Calculated properties

DFT-r2SCAN run on VCoNiSi3 (space group R3m) finished: mean atomic volume = 12.9 Å³/atom
PBE+D3 run on Na2Se3 (space group Cmc21) finished: formation energy = -0.72 eV/atom
SevenNet-l3i5 (machine-learned potential) run on ordered Mg0.75Zn0.25O (space group Cmmm) finished: ΔE relative to P4/mmm = -0.42 meV atom⁻¹
DFT-r2SCAN run on hexagonal LiO (space group P63/mmc), +1.5% biaxial strain in the (0001) plane finished: mean atomic volume = 8.4 Å³/atom [measured: unstrained LiO (P63/mmc): volume = 8.47 Å³/atom (diffraction)]
DFT-PBE run on Te-I finished: compression modulus = 23 GPa [measured: bulk modulus = 23 GPa (298 K)]
MACE-MPA-0 (machine-learned potential) run on ordered ZnS0.5Se0.5 (space group Cm), under biaxial strain of -1% in the (100) plane finished: mean atomic volume = 21.6 Å³/atom
SevenNet-0 (machine-learned potential) run on BaTiO2 (space group R3m) finished: compression modulus = 68 GPa
rigid-ion Morse (force field) run on Mg4Zn3O7 (space group R-3m) finished: lowest q = 0 optical phonon frequency ν_opt (minus sign if imaginary) = 78.59 cm^-1
MS2 run on MoTe2, two-dimensional (2D) nanosheet, -1% in-plane biaxial strain finished: direction-averaged hole mass mh (harmonic mean) = 0.719 m0, E(ε) − E(0) = 2.555 meV atom⁻¹, average in-plane stress (tensile positive) = -1.176 N/m
MS2 run on GeBiSbSe4, sheet (remark: doubtful) finished: electron affinity χ = 5.56 eV
optB88-vdW run on TiO2-II (remark: doubtful: the differences between the cells may be largely numerical noise or rounding) finished: effective mass of electrons = 2.03 m0 [measured: TiO2 (anatase, I41/amd): electron mass = 1 m_e (smallest effective mass, slightly oxygen-deficient)]
DFT-r2SCAN run on Ca2ScNbO6 (space group P4/mmm), at the lattice parameters of Pb2ScNbO6 finished: mean nearest-neighbour distance = 2.133 angstrom, average Ca-site bond length (12 nearest neighbors) = 2.894 angstrom
DFT-PBEsol run on B2 CuZr finished: lattice parameter a = 3.227 angstrom, theoretical density = 7.651 g/cc, mean nearest-neighbour distance = 2.794 angstrom, d_min(Cu–any atom) = 2.794 angstrom [measured: a = 3.262 Å (CsCl type); CuZr (amorphous): density = 7.3 g/cm³ (melt-spun metallic glass ribbon)]
DFT (LDA) run on Y2Ti2O3S3 (space group P-4m2) finished: density of states within about 0.2 eV of the Fermi energy = 0.641 states/eV per atom, maximum spin magnetic moment on a single atom = 0.002 μ_B
PET-OMat-S (machine-learned potential) run on Li3Ag (space group Fm-3m) (remark: without LO-TO splitting) finished: highest phonon wavenumber at q = 0 (without LO–TO splitting) = 353 cm^-1
DFT (LDA) run on Ti3Co3GeSi2 (space group P-62m), pressurized to 12 GPa finished: mean atomic volume = 11.8 Å³/atom